Computed values

Task: estimate the r2SCAN+rVV10 result for triclinic Cd2AsSe4F in #1.
Answer: atomic volume 26.4 Å³/atom

Task: estimate the r2SCAN meta-GGA result for orthorhombic MgPdC in #59.
Answer: atomic volume 14.5 Å³/atom

Experimentally, LiGaS2 (Pna21) has a volume of 19.90 Å³/atom (diffraction).
Q: What does r2SCANh give for LiGaS2 in I-42d?
A: The atomic volume is 20.4 Å³/atom.

Q: What does r2SCAN meta-GGA give for hexagonal Zr18Mo8NiSi in #187?
A: The atomic volume is 20.4 Å³/atom.

Q: What does r2SCAN+U give for FeSc4Br4F in P42/nnm?
A: The atomic volume is 23.8 Å³/atom.

Task: estimate the r2SCAN meta-GGA result for Zn2GeN2 in Cm.
Answer: atomic volume 12.1 Å³/atom

In the lab, AgGaS2 (I-42d) shows a volume of 21.30 Å³/atom (diffraction).
Q: What does r2SCAN meta-GGA give for chalcopyrite AgGaS2?
A: The atomic volume is 21.5 Å³/atom.

Task: estimate the r2SCAN meta-GGA result for orthorhombic Ta4NiH5 in #22.
Answer: atomic volume 9.6 Å³/atom

Task: estimate the r2SCANh result for orthorhombic BaZrSe3 in #62.
Answer: atomic volume 27.9 Å³/atom

Task: estimate the r2SCAN meta-GGA result for Gd2CrNiSi4 in Pmmn.
Answer: atomic volume 17.1 Å³/atom

Q: What does r2SCAN+rVV10 give for triclinic CuSn2O3 in #2?
A: The atomic volume is 13.3 Å³/atom.

Q: What does r2SCAN+rVV10 give for hexagonal NiCu4P2 in #185?
A: The atomic volume is 11.8 Å³/atom.

Task: estimate the r2SCAN+U result for rhombohedral Ca5MgMn2As2F10 in #166.
Answer: atomic volume 15.5 Å³/atom

Q: What does r2SCAN meta-GGA give for Ca2GaZr2N5 in P3m1?
A: The atomic volume is 13.0 Å³/atom.

Q: What does r2SCAN meta-GGA give for tetragonal Mn2Si3O8 in #81?
A: The atomic volume is 13.5 Å³/atom.

Q: What does r2SCAN+U+rVV10 give for Mg2MnSnO6 in P-31c?
A: The atomic volume is 10.5 Å³/atom.

Q: What does r2SCAN+U give for Fe7V3O16 in P1?
A: The atomic volume is 10.7 Å³/atom.

Q: What does r2SCAN meta-GGA give for Zr4Sb3 in I-43d?
A: The atomic volume is 23.0 Å³/atom.

Task: estimate the r2SCAN meta-GGA result for monoclinic Mo2SiO6 in #4.
Answer: atomic volume 11.9 Å³/atom

Task: estimate the r2SCAN meta-GGA result for orthorhombic BaLaIn4 in #51.
Answer: atomic volume 30.7 Å³/atom

Task: estimate the r2SCAN+rVV10 result for hexagonal NbNi3P3 in #194.
Answer: atomic volume 13.0 Å³/atom

Task: estimate the r2SCAN+rVV10 result for triclinic Ge5C2F2 in #2.
Answer: atomic volume 18.6 Å³/atom

Q: What does r2SCAN meta-GGA give for trigonal Mg2O in #164?
A: The atomic volume is 13.4 Å³/atom.

Q: What does r2SCAN+rVV10 give for trigonal Bi3GaTe6 in #156?
A: The atomic volume is 34.4 Å³/atom.